Simulation summary

| compound | space group | case | observed | functional | remark | result |
|---|---|---|---|---|---|---|
| Al5N2As3 | I-4m2 | on the lattice of Ga5N2As3 | - | PBEsol | without LO-TO splitting | highest zone-center phonon 542 cm-1 |
| LaGdGa2Al6 | Amm2 | - | - | PBEsol+SOC | - | magnetic moment 0.69 μB/atom |
| RuTa₃ | Immm | - | - | OFR2 | - | calculated band gap 0.00 eV |
| zinc-blende gallium(III) phosphide | F4̄3m | - | band gap = 2.3 eV (zinc-blende, indirect) | HSE06 | - | calculated band gap 2.28 eV |
| Cs3TaSe2Po2 | Fmm2 | - | - | r2SCAN | - | hole mass (harmonic mean over directions) 1.206 m_e; shear modulus (Hill average) 3.85 GPa; Young's modulus (Hill average) 10.39 GPa; Poisson's ratio (Hill average) 0.348; longitudinal speed of sound in a polycrystal 1.805 km/s |
| CuAu₂ | I4/mmm | - | - | r2SCAN | - | resistivity times mean free path, ρλ (in the basal plane) 8.002 10⁻¹⁶ Ω m²; resistivity times mean free path, ρλ (along c) 8.999 10⁻¹⁶ Ω m² |
| Ca₄SeTe₃ | Cmmm | - | - | r2SCAN | doubtful | electron effective mass 0.37 m_e |
| cubic BaFeO3 | Pm-3m | -1.2% biaxial strain in the (111) plane | unstrained BaFeO3 (cubic perovskite, Pm-3m): saturation moment per atom = 0.7 μB (powder, in a saturating field, magnetisation) | r2SCAN | - | magnetic moment 0.80 μB/atom |
| ZrSr₂Ba₄O₈ | I4/mmm | - | - | SevenNet-0 (machine-learned potential) | - | transverse speed of sound in a polycrystal 2.691 km/s; elastic Debye temperature 327.8 K |
| VSSe | P3m1 | on the lattice of HfSSe | - | LDA | - | density of states within about 0.4 eV of the Fermi level 0.757 states/eV per atom; spin polarisation near the Fermi level -8.81 %; largest spin moment on one atom 1.071 μB |
| B₃N₂P | P3m1 | - | - | MACE-MPA-0 (machine-learned potential) | - | lowest optical phonon at the zone centre (negative if imaginary) 249.7 cm⁻¹ |
| SnLa₂CaO₆ | R3 | on the lattice of PbLa2SnO6 | - | HISS+SOC | - | calculated band gap 5.62 eV |
| ZnHgCdSe₃ | Cm | - | - | LDA | doubtful: it includes the strain energy of another functional's geometry | energy of mixing from Hg2ZnSe3 and Cd2ZnSe3 in the P3m1 structure 1.379 meV/atom |
| InGa2AlAs4 | I-4 | - | - | MS-B86bl | - | calculated smallest direct gap 0.734 eV |
| MnGa2Se4 | I-4 | - | - | PBEsol+SOC | - | magnetic moment 0.71 μB/atom |
| wurtzite magnesium selenide | - | +1.2% biaxial strain in the (10-10) plane | unstrained MgSe (zinc blende, F-43m): band gap = 4.05 eV (300 K) | GW (G0W0@r2SCAN) | - | calculated band gap 4.44 eV |
| SnCdCl₆ | R3̄ | - | - | rev-vdW-DF2+SOC | doubtful | hole mass (harmonic mean over directions) 2.129 m_e |
| Pt5AuIn2 | I4/mmm | - | - | PBEsol | - | volume 16.2 Å³/atom |
| AsOF | P1̄ | at 4 GPa | - | rVV10 | - | lowest optical phonon at the zone centre (negative if imaginary) -254.9 cm⁻¹ |
| HfTi₂ZrO₈ | Cmmm | - | - | PBEsol0 | - | calculated band gap 4.45 eV |
| HfTiNbSn | P4mm | - | - | r2SCAN | - | volume 19.5 Å³/atom |
| Ba2GeO4 | Ama2 | on the lattice of Sr2GeO4 | - | r2SCAN | without LO-TO splitting | highest zone-center phonon 799 cm-1 |
| HgGa4Bi4Se | R3m | - | - | r2SCAN | - | lowest optical phonon at the zone centre (negative if imaginary) 19.35 cm⁻¹ |
| AgLiTe | Cmme | - | - | PBEsol | - | volume 26.4 Å³/atom |
| Co₈Ru | I4/mmm | - | - | PBEsol+DMFT | - | largest lasting moment of a d shell in the paramagnet 0.700 μB; largest instantaneous moment of a d shell 1.621 μB; mass enhancement of the quasiparticles 2.134 |
| B₂NP | P3m1 | at 8 GPa | - | r2SCAN | - | volume 8.5 Å³/atom |
| Ca2LaNbO6 | I4/m | - | - | PBEsol | - | calculated smallest direct gap 3.089 eV |
| elemental nitrogen | P4₂/mnm | at 2 GPa | - | PBEsol+D3(BJ) | - | volume 15.5 Å³/atom |
| Zn₂HgS₃ | C2 | - | - | r2SCAN | - | hole mass (harmonic mean over directions) 0.564 m_e |
| Al₂Ga₃TlN₆ | P3m1 | - | - | HSE06 | - | calculated band gap 1.14 eV |
| Sn₂CdPbSe₄ | P2/m | -0.8% biaxial strain in the (001) plane | - | HISS | - | volume 26.3 Å³/atom |
| W₂GeSi₃ | C2 | - | - | r2SCAN | - | density 10.54 g/cm³; mean distance to the nearest neighbour 2.612 Å; lattice constant a 4.600 Å; lattice constant b 7.962 Å; lattice constant c 5.060 Å; β of the conventional cell 116.9 ° |